First-principles data

crystal, space group, system, experiment, theory, remark, result
triclinic C2Cl16Si6, P-1, at 1.5 GPa, -, HSE06+D3, -, a 8.317 Å; lattice constant b 8.723 Å; lattice parameter c 8.872 Å; volumetric mass density 2.291 g cm⁻³; avg. NN distance rNN 1.978 Å; shortest Si–X distance (X in the first shell) 1.895 Å
B1 indium phosphide, -, +0.8% [110] uniaxial strain, "unstrained InP (sphalerite, F-43m): band gap = 1.35 eV (at Γ)", HSE06, -, calculated band-gap energy 0.00 eV
triclinic C14H12O8S4, P-1, under biaxial strain of -2% in the (001) plane, -, r2SCAN+D3(BJ), doubtful, CBM effective mass 3.49 m_0
monoclinic TaMoRu2Ni2Si6, Cm, -, -, BEEF-vdW, -, mean atomic volume 15.2 Å3/atom
trigonal La3LuSc2O9, P3m1, "-3% equibiaxial strain in (0001), other strain components zero", -, MS0, -, calculated band-gap energy 3.53 eV
OsPt6Ni, P4/mmm, -, -, GGA-PBEsol, -, softest optical mode frequency at q = 0 (negative if unstable) 89.25 cm⁻¹
cubic NaBaHgBi, F-43m, under biaxial strain of +1% in the (111) plane, -, GW (G0W0 from r2SCAN), -, calculated direct band gap 1.205 eV
orthorhombic Cu2CdGeS2Te2, Fmm2, +0.75% [001] uniaxial strain, -, SOGGA, -, mean atomic volume 23.1 Å3/atom
monoclinic La2Pd3PtAgGa3, Cm, under biaxial strain of -2% in the (001) plane, -, GGA-PBEsol, -, longest Pt bond length in the first coordination shell 3.020 Å; out-of-plane strain ε⊥ for the (001) orientation 2.752 %
rhombohedral HfSn3S7Se, R3m, under biaxial strain of -1.6% in the (0001) plane, -, GGA-PBEsol, -, CBM effective mass 0.39 m_0
Ca3Mg2Li2P4, P-3m1, -, -, GGA-PBEsol, -, CBM effective mass 0.42 m_0
Po, R-3m, -, volume = 36.61 Å³/atom (diffraction), optB88-vdW, doubtful, mean atomic volume 37.5 Å3/atom
monoclinic MnRh2Se4, C2/m, -, -, r²SCAN, -, volumetric mass density 6.874 g cm⁻³; avg. NN distance rNN 2.528 Å; a 13.08 Å; lattice constant b 3.754 Å; lattice parameter c 6.538 Å; β (conventional cell) 119.8 degrees
orthorhombic La4PtSe3, Cmmm, -1% [010] uniaxial strain, -, r²SCAN, -, mean atomic volume 28.5 Å3/atom
SiO2, I41/amd, -0.5% uniaxial strain along [100], unstrained SiO2 (P3221): volume = 12.55 Å³/atom (diffraction), MACE-MPA-0 (machine-learned potential), -, mean atomic volume 20.4 Å3/atom
tetragonal Mo5Pd, P4/mmm, -, -, GGA-PBEsol, -, density of states within about 0.2 eV of the Fermi energy 1.047 states/eV per atom
hexagonal Pt2Zn4GaSi, P-62m, -, -, TM, -, density of states within about 0.4 eV of the Fermi energy 0.158 states/eV per atom
hexagonal Au2Bi3, P63/mmc, -, -, GGA-PBEsol, without LO-TO splitting, highest optical phonon frequency at Γ 121 cm⁻¹
monoclinic ScBi3Ru2O9, C2/m, at 20 GPa, -, r²SCAN, -, a 16.39 Å; lattice constant b 5.583 Å; lattice parameter c 3.881 Å; volumetric mass density 9.570 g cm⁻³; avg. NN distance rNN 2.025 Å; longest Bi bond length in the first coordination shell 2.926 Å
monoclinic Cr3AgSe8, C2/m, ferromagnetic, -, HSEsol, -, calculated band-gap energy 0.00 eV
tetragonal ZrCoGe2, P4/nmm, -, -, LDA, -, mean atomic volume 15.3 Å3/atom
tetragonal Ca2CdPt4Ge3, P-4m2, -, -, GGA-PBEsol, -, calculated band-gap energy 0.00 eV
CuCr5Se8, F-43m, "+2.4% biaxial strain in the (001) plane, other dimensions held", -, HSE06, -, largest single-site spin moment (m_max) 3.561 μ_B
GaCuO2, R-3m, on the lattice of AuCuO2, -, r²SCAN, -, avg. NN distance rNN 1.920 Å; mean distance d_avg of the 6 nearest atoms from the Ga site 2.191 Å
orthorhombic CsRbNiBr5, Imm2, in the unit cell of CsRbNiCl5, -, HSE06, -, calculated band-gap energy 0.96 eV
tetragonal Ca2MgAuN, P4/mmm, -, -, SOGGA, -, mean atomic volume 19.4 Å3/atom
monoclinic ordered Sn0.375Ge0.625Se, Cm, -, -, PET-MAD-S 1.6 (machine-learned potential), doubtful: it relaxed to a cell whose proportions differ from the given one's by over 8%, softest optical mode frequency at q = 0 (negative if unstable) 28.72 cm⁻¹
cubic LaZn2In, Fm-3m, -, -, r²SCAN, -, ΔHf -0.39 eV/atom
monoclinic Lu4PAsSb2, P2/m, -, -, HSE06, -, density of states within about 0.2 eV of the Fermi energy 0.093 states/eV per atom
WSSe, R3m, -, -, r2SCAN+rVV10, doubtful: it includes the strain energy of another functional's geometry, energy relative to the P3m1 ordering with 13% unlike pairs -4.439 meV/atom
trigonal PdTl2F6, P-3m1, -, -, HSE06, -, calculated direct band gap 2.939 eV
trigonal Hg2Be2SeTe3, P3m1, -, -, HSEsol, -, calculated direct band gap 0.375 eV